Computed values

When L10 NiFe is calculated with DFT-PBE, the mean atomic volume is 11.5 Å^3/atom. Experimentally, NiFe (P4/mmm) has a volume of 11.49 Å³/atom (diffraction).

When Zn₂InAl₃O₈ [#8] ((010) biaxial strain, ε = -4.5%) is calculated with SevenNet-0 (machine-learned potential), the strain energy is 35.79 meV per atom and the average in-plane stress (tensile positive) is -11.47 GPa.

When tungsten disilicide [#71] (at the lattice parameters of TiSi₂) is calculated with SevenNet-l3i5 (machine-learned potential), the lowest optical-branch frequency at the BZ center (negative for an imaginary mode) is 188.6 1/cm.

When Bi₃Te₂Se [#156] ((0001) biaxial strain, ε = -1.6%) is calculated with PBE+D3(BJ), the mean atomic volume is 31.6 Å^3/atom.

We ran MS2 on white tin (tin) and found that its average DOS within approximately ±0.2 eV of the Fermi level is 0.492 states/eV per atom and its average vF is 12.57 10⁵ m/s.

We ran hybrid DFT (HSE06) on Pb4Bi2S5Te2 [R-3m] and found that its theoretical band-gap energy is 0.88 eV.

We ran PET-OMat-S (machine-learned potential) on TiNi₃ [#221] (at the lattice parameters of TiPt₃) and found that its arithmetic mean of the Voigt and Reuss shear moduli is 37.82 GPa, its Young's modulus (Voigt–Reuss–Hill average) is 87.19 GPa, its stiffness matrix element C11 is 85.41 GPa, its stiffness matrix element C12 is 20.05 GPa, its stiffness matrix element C44 is 41.70 GPa and its isotropic Poisson ratio (VRH) is 0.153.

When YScSi₂O₇ [#5] (biaxially strained by +1% in the (001) plane, cell otherwise fixed) is calculated with DFT-PBE, the theoretical smallest direct gap is 4.690 eV.

When silver fluoride [#221] ((001) biaxial strain, ε = +1%) is calculated with PET-OMat-S (machine-learned potential), the mean atomic volume is 14.0 Å^3/atom. In the lab, unstrained AgF (Fm-3m) shows a volume of 14.89 Å³/atom (diffraction).

We ran TASK on Ag₂CeAs₂ [#164] (biaxially strained by -1.5% in the (101̄0) plane, cell otherwise fixed) and found that its theoretical smallest direct gap is 0.701 eV.

We ran PET-OMAD-S (machine-learned potential) on Cd₃PAs [#25] (remark: without LO-TO splitting) and found that its maximum zone-center phonon frequency (no LO-TO splitting) is 236 1/cm.

When ZnTeO₄ [#216] is calculated with BLYP, the theoretical smallest direct gap is 1.706 eV.